Pt₂Zn₄AlSi, film, in (112̄0) orientation,, ≈10-Å-thick layer with the outermost Pt substituted by Rh, indices in the ordered crystal's lattice basis
functional: HSE06
calculated VBM–CBM gap: 0.00 eV

LuHOSe [P21/m], (100) surface, 5.1 Å film
functional: PBEsol
surface energy per unit area: 0.51 J m⁻²

La₃CrAl₃Ge₂ [P31m, no. 157], neutral germanium vacancy defect (VGe), supercell of 27 atoms
functional: HSE06
density of states within about 0.4 eV of the Fermi energy: 0.346 states/eV per atom
electron spin polarization in an energy window around EF: -5.08 %
net spin magnetisation per cell: 10.72 μB
largest atomic spin magnetic moment: 3.721 μB

WMoSi₂ (110) [P4mm, no. 99], 6.7 Å slab
functional: PBEsol
remark: doubtful
density of states within about 0.2 eV of the Fermi energy: 0.596 states/eV per atom

spinel nickel germanate, tantalum-on-nickel substitution (TaNi), substituted fraction x = 1/8
functional: DD-RSH-CAM
remark: doubtful: the moment doesn't fit the electron count, so bands are partly filled on this k-mesh
calculated widest band gap in the vicinity of the Fermi level: 0.434 eV
calculated energy of the lowest unoccupied state relative to the highest occupied state: 0.000 eV
net spin magnetisation per cell: 12.5 μB
largest atomic spin magnetic moment: 1.841 μB

M-YTaO4 [C2/c]
functional: r²SCAN+rVV10
calculated widest band gap in the vicinity of the Fermi level: 4.622 eV
calculated energy of the lowest unoccupied state relative to the highest occupied state: 4.622 eV
expt.: band gap 5.0 eV (transmittance)

MgZnSe2 [I-42d]
functional: LDA
calculated widest band gap in the vicinity of the Fermi level: 1.898 eV
calculated energy of the lowest unoccupied state relative to the highest occupied state: 1.898 eV

Pt₈In (001) [I4/mmm, no. 139], 7.9 Å slab
functional: mBEEF
density of states within about 0.2 eV of the Fermi energy: 1.012 states/eV per atom